First-principles data

| Formula | Space group | System | observed | Method | Remark | Result |
|---|---|---|---|---|---|---|
| PbSiAs₂ | R3m | - | - | LDA | without LO-TO splitting | highest-frequency Γ mode without LO–TO splitting 448 cm⁻¹ |
| Na3GaO3 | C2/m | - | - | GGA-PBE | doubtful | reciprocal of the direction-averaged inverse hole effective mass 3.958 m_e |
| ZnGeSi₂N₄ | I4̄ | uniaxial strain ε = -3% along [001] | - | MACE-MPA-0 (machine-learned potential) | - | volume 11 Å3/atom |
| W₃GeSi₅ | Cm | -3% biaxial strain parallel to (010), zero out-of-plane strain | - | GGA-PBEsol | doubtful | mean density of states in a window of roughly ±0.2 eV centred on E_F 0.083 states/eV per atom |
| Hf2CrN3 | C2/m | Immm order | - | r²SCAN | - | magnetic moment per atom 0.4 Bohr magnetons per atom |
| Tl₂SnTe₃ | C2/m | - | - | rev-vdW-DF2 | doubtful: the gap is so narrow that the bands may be crossed or inverted | theoretical bandgap 0.1 eV |
| InAl₂PAs₂ | Imm2 | - | - | GGA-PBE | without LO-TO splitting | highest-frequency Γ mode without LO–TO splitting 414 cm⁻¹ |
| SrH2 | Fm-3m | - | SrH2 (Pnma): volume = 14.93 Å³/atom (293 K, diffraction) | PBE+D2 | - | volume 16 Å3/atom |
| Au | Fm-3m | - | bulk modulus = 166 GPa (approximate) | optB88-vdW | - | bulk modulus 146 GPa |
| BaMgCd₂O₄ | P4/mmm | - | - | GGA-PBEsol | - | ΔH_f -1.5 eV/atom |
| TlAlH₄ | C2/c | - | - | r²SCAN | - | electron band mass 0.43 m_e |
| CoPd₃Ge₂Si₂ | Pm | at a pressure of 9 GPa | - | LDA | - | mean density of states in a window of roughly ±0.2 eV centred on E_F 0.273 states/eV per atom |
| ordered GaSe₀.₅S₀.₅ | P6₃mc | -1.5% biaxial strain parallel to (0001), zero out-of-plane strain | - | PBEsol+D3(BJ) | - | reciprocal of the direction-averaged inverse hole effective mass 0.301 m_e; strain energy 4.933 meV atom⁻¹; direction-averaged in-plane stress σ_ip (positive for tension) -2.260 GPa |
| Ag₂As₂S₃Te₃ | Cm | - | - | GGA-PBE | - | smallest first-neighbour distance of silver 2.578 Å; longest Ag bond length in the first coordination shell 3.055 Å |
| AlGa3Sb4 | P-43m | -1.2% biaxial strain in the (110) plane | - | GGA-PBE | - | crystallographic density D_x 5.081 g/cm^3; mean nearest-neighbor separation 2.670 Å; smallest first-neighbour distance of antimony 2.669 Å; longest Sb bond length in the first coordination shell 2.687 Å; relative change in the (110) interplanar spacing 0.729 % |
| GdB₁₂ (gadolinium dodecaboride) | Fm3̄m | +2% [110] uniaxial strain, lateral dimensions fixed | - | GGA-PBEsol | - | mean nearest-neighbor separation 1.812 Å; smallest first-neighbour distance of boron 1.711 Å; longest B bond length in the first coordination shell 1.810 Å |
| La2Pd2ZnSn | Pc | - | - | PET-OMAD-S (machine-learned potential) | - | Hill shear modulus 19.41 GPa; E_VRH 53.13 GPa |
| SrZrC4 | C2/m | - | - | PET-OMat-S (machine-learned potential) | - | volume 14 Å3/atom |
| Ba₂SnTiO₆ | P4/mmm | biaxial ε_∥ = -1.6%, (001) plane | - | GGA-PBE | - | relative change in the (001) interplanar spacing 1.183 % |
| rock-salt sodium bromide | - | biaxial ε_∥ = -1.2%, (001) plane | unstrained NaBr (NaCl structure, Fm-3m): band gap = 7.5 eV (approximate value) | HSE06@PBE | - | theoretical bandgap 5.4 eV |
| CsO (cesium peroxide) | Fm3̄m | at a pressure of 1 GPa | - | PBE+D3(BJ) | - | mean density of states in a window of roughly ±0.2 eV centred on E_F 2.316 states/eV per atom; average band velocity magnitude at E_F 2.217 10⁵ m/s |
| YGe₂NbO₈ | I4̄ | uniaxial strain ε = +1% along [100] | - | SevenNet-l3i5 (machine-learned potential) | - | strain energy 0.788 meV atom⁻¹; uniaxial tensile stress (negative in compression) 2.311 GPa |
| Pd₂Ni₂SiGe₃ | Pm | +3% [100] uniaxial strain, lateral dimensions fixed | - | GGA-PBEsol | - | theoretical bandgap 0.0 eV |
| GaAl₂N₃ | Pm | uniaxial strain ε = +0.5% along [010] | GaAl2N3 (alloy, P63mc): band gap = 4.87 eV (film, optical transmittance and reflectance) | GGA-PBE | - | theoretical bandgap 3.0 eV |